Formula  Symmetry  System  Method  Remark  Result  observed
ordered MnSe0.25Te0.75  P4mm  -  optB88-vdW  not the ground state  density of states within about 0.2 eV of the Fermi energy 0.732 states/eV per atom; spin polarization near E_F 50.70 %; largest single-site spin moment (m_max) 1.669 μ_B  -
Sn3GeSi2N8  Pm  biaxially strained by -0.75% in the (100) plane  DFT (LDA)  -  electron band mass 0.28 mₑ  -
Fe7Co  Immm  biaxially strained by -0.5% in the (001) plane  MACE-MPA-0 (machine-learned potential)  -  cell volume per atom 12 Å^3/atom  -
CdMnTi2O6  R-3  R-3-ordered, unlike-pair fraction 100%  RPBE  -  net magnetization 0.5 Bohr magnetons per atom  -
Na2TeO  P31m  -  DFT-PBE  -  ΔH_f -0.9 eV per atom  -
ordered Hf0.5Zr0.5O2  R-3m  fixed HfTiO4 cell  DFT-PBEsol  -  direction-averaged hole mass m_h (harmonic mean) 0.695 mₑ  -
ordered Mg0.375Zn0.625O  P3m1  ε = +3% along [1-100], all other strain components zero  DFT-PBE  -  direction-averaged hole mass m_h (harmonic mean) 0.845 mₑ; energy relative to the unstrained structure 6.342 meV/atom; σ (uniaxial, tension positive) 5.386 GPa  -
IrCuAl4  P4/mmm  -  PET-OMat-S (machine-learned potential)  -  ΔH_f -0.4 eV per atom  -
K4ZnAs2  C2221  -  DFT-PBEsol  -  cell volume per atom 33 Å^3/atom  K4ZnAs2 (R-3m): volume = 36.67 Å³/atom (293 K, diffraction)
Lu4AlNbO10  Cc  (100) biaxial strain, ε_∥ = -3.6%, ε_⊥ = 0  DFT-PBE  -  energy relative to the unstrained structure 13.84 meV/atom; half-trace of the in-plane stress tensor (compression negative) -1.683 GPa  -
ordered W0.5Mo0.5  Cmmm  biaxially strained by -2.4% in the (001) plane  WC  without LO-TO splitting  ω_max(Γ) 256 cm-1  -
Ca2SrSnF8  P4mm  -  HSE06@PBE  -  computed minimum vertical band gap 4.839 eV  -
Sc2InGaO6  R3  +1.5% biaxial strain in the (0001) plane  DFT-HSE06  -  computed band gap 4.7 eV  -
SnGe2SiO8  Cmm2  -2% biaxial strain in the (001) plane  HSE06@PBE  -  computed minimum vertical band gap 3.454 eV  -
CuZnO2  Ima2  -  DFT (LDA)  -  net magnetization 0.0 Bohr magnetons per atom  -
GeSi2  Imm2  (001) biaxial strain, ε_∥ = +1.6%, ε_⊥ = 0  HSE06@PBE  -  computed band gap 0.9 eV  -
hexagonal Ni2In  P63/mmc  at 10 GPa  DFT-PBEsol  doubtful: the average over energy may be far from the value at the Fermi level itself, and can even change the other way  density of states within about 0.2 eV of the Fermi energy 0.631 states/eV per atom  -
In3As2Sb  Pm  -  MACE-MPA-0+D3(BJ) (machine-learned potential)  -  Θ_D (elastic) 190.4 K  -
ordered Ge0.5Si0.5O2  Cmmm  -  DFT (LDA)  -  ε(0) 12  -
InSbTe3  R3m  [11-20] axis strained uniaxially by +2%  PBE+D3(BJ)  -  computed band gap 0.0 eV  -
B2 CoAl  Pm-3m  +4.5% uniaxial strain along [111]  DFT (LDA)  without LO-TO splitting  ω_max(Γ) 354 cm-1  -
Hf4CN3  Pm-3m  -  DFT-PBEsol  -  K_0 285 GPa  -
W2MoO9  Cmmm  biaxially strained by -0.8% in the (001) plane  PW91  -  energy relative to the unstrained structure 2.731 meV/atom; half-trace of the in-plane stress tensor (compression negative) -3.640 GPa  -
ordered Sn0.25Si0.75C  P-43m  biaxially strained by +1% in the (111) plane  DFT-PBEsol  -  frequency of the lowest Γ-point optical mode (negative values denote imaginary frequencies) 216.7 cm-1; mean electronic dielectric constant ε_∞ 8.077; polarization-averaged long-wavelength refractive index 2.842  -
RuCuAl  F-43m  (111) biaxial strain, ε_∥ = +3%, ε_⊥ = 0  DFT-PBE  -  mean distance to the closest neighbouring atom 2.497 Å; shortest bond length from Ru to its first coordination sphere 2.497 Å; longest Ru–X distance (X = first-shell neighbor) 2.512 Å  -
BeCd2HgSe4  Pmm2  -  DFT (LDA)  -  direction-averaged hole mass m_h (harmonic mean) 0.159 mₑ  -
hexagonal-diamond Ge  P63/mmc  -2.25% uniaxial strain along [11-20], other dimensions held  DFT-PBEsol  -  frequency of the lowest Γ-point optical mode (negative values denote imaginary frequencies) 46.49 cm-1  -
BaSrTi2O6  I4mm  -  DFT-PBEsol  -  cell parameter a 5.564 Å; unit-cell parameter c 7.961 Å; D_calc 5.614 g cm⁻³; mean distance to the closest neighbouring atom 2.082 Å; shortest bond length from Ba to its first coordination sphere 2.760 Å; longest Ba–X distance (X = first-shell neighbor) 2.837 Å  -
GaAlNSb  R3m  at 4 GPa  DFT-PBEsol  -  cell parameter a 3.093 Å; unit-cell parameter c 24.49 Å; D_calc 5.707 g cm⁻³; mean distance to the closest neighbouring atom 2.096 Å  -
Al5B2P7  Imm2  biaxially strained by +3% in the (001) plane  GFN1-xTB (tight binding)  -  energy relative to the unstrained structure 12.54 meV/atom; half-trace of the in-plane stress tensor (compression negative) 3.472 GPa  -
Ga6Se5S  Cm  -  PET-OMat-S+D3(BJ) (machine-learned potential)  -  cell volume per atom 24 Å^3/atom  -
IrPd2NiSi4  Pm  -  revTPSS  doubtful: it includes the strain energy of another functional's geometry  ΔH_f -0.6 eV per atom  -